## VMo3 (Fm-3m)
GGA-PBEsol results
net spin moment: 0.00 μB per atom

## vanadium aluminum carbide MAX phase, isolated B solute atom
r²SCAN results
enthalpy of solution of B substituting for C: -0.80 eV
C-site substitutional solution enthalpy of B at solute saturation: 0.81 eV
relaxation volume of B on the C site: 1.3 Å³

## NaZr4Te2Se6 (C2/m), (001) surface, slab: large
BEEF-vdW, on RPBE's structures results
remark: relaxed again to a volume 9% larger than its try's
E_ads(N) from BEEF-vdW: 0.03 eV

## chalcopyrite magnesium silicon arsenide (I-42d)
r2SCAN, quasi-harmonic to first order results
r2SCAN-calculated average linear thermal expansivity at T = 300 K: 5.0 ppm/K
mean αL (r²SCAN, 300–1000 K): 5.8 ppm/K
r2SCAN Grüneisen parameter γ at 300 K: 0.61
r2SCAN thermal pressure coefficient at 300 K: 0.95 MPa/K

## Ba6MgHfB6O18 (R-3)
BEEF-vdW results
ΔHf: -2.88 eV/atom

## Al2GeTe (I-42d)
derived from a search for surface states (r2SCAN+rVV10) results
remark: may differ on a face or cut of like energy
surface-to-bulk band gap ratio (semilocal DFT): 65 %

## AgCuZnSiTe4 (I-4)
r2SCAN+rVV10 results
density: 5.80 g/cc
E_compound − E_competing phases: 28 meV per atom
cohesive energy Ec: 3.16 eV/atom

## ordered Hf0.25Ti0.75N(01-18) slab (R-3m)
r²SCAN results
work function Φ: 2.54 eV

## Sn15Cu48Ru (Fmm2)
r²SCAN results
G-modulus: 42 GPa
modulus of elasticity in tension: 112 GPa

## Ni31Si12 (P321)
GGA-PBEsol results
cell volume per atom: 10.6 Å3/atom
expt.: volume = 11.01 Å³/atom (diffraction)

## Cu2SiTe2Se(010) slab (Imm2)
r2SCAN+rVV10 results
work function Φ: 4.73 eV

## Cu2SiSe2S (Cmc21)
r²SCAN results
cell volume per atom: 19.5 Å3/atom

## Ta3Ga2 (P4/mbm), (111) surface
r²SCAN results
work function Φ: 4.39 eV

## ordered Mg0.5Cd0.5SiP2 (I-4)
DD-r2SCANH with spin-orbit coupling results
offset of the lowest direct gap above the band gap computed with DD-r²SCANH: 0.00 eV

## zinc blende aluminum antimonide(100) slab
r²SCAN results
surface energy γ: 0.88 J/m²

## MoSr3O6 (R-3)
r²SCAN results
self-trapped electron level depth: 1.41 eV
self-trapping energy of the electron polaron: 0.57 eV
Mo-centered electron polaron level depth: 1.41 eV

## InCuSiTe4 (I-4)
HSE06+D3 results
cell volume per atom: 28.5 Å3/atom

## CuNaO (I4/mmm)
the study of doping limits (r2SCAN, against HSE06's band edges) results
n-type doping limit below the CBM: -0.05 eV
E_pin(p-type) − E_VBM: -0.33 eV

## Ti2ZnN (Cmcm), (150) surface
r²SCAN results
ΔE_ads of undissociated NH3 at the r²SCAN level: -1.17 eV

## HoCu3Fe4O12 (Im-3), (100) surface
r²SCAN results
surface energy γ: 1.39 J/m²

## Sr5Fe5O14 (C2/m), (11-1) surface
r²SCAN results
surface energy γ: 1.12 J/m²

## Cu6Pt5 (P1)
r²SCAN results
G-modulus: 60 GPa
modulus of elasticity in tension: 164 GPa

## CaK4Br6 (R-3c)
HSE results
calculated VBM–CBM gap: 5.58 eV

## ordered CuGaSe1.5S0.5 (C2)
DD-r2SCANH with spin-orbit coupling results
calculated VBM–CBM gap: 1.46 eV
expt.: CuGaSe1.5S0.5 (alloy, I-42d): band gap = 1.87 eV (experimental value quoted from Samanta)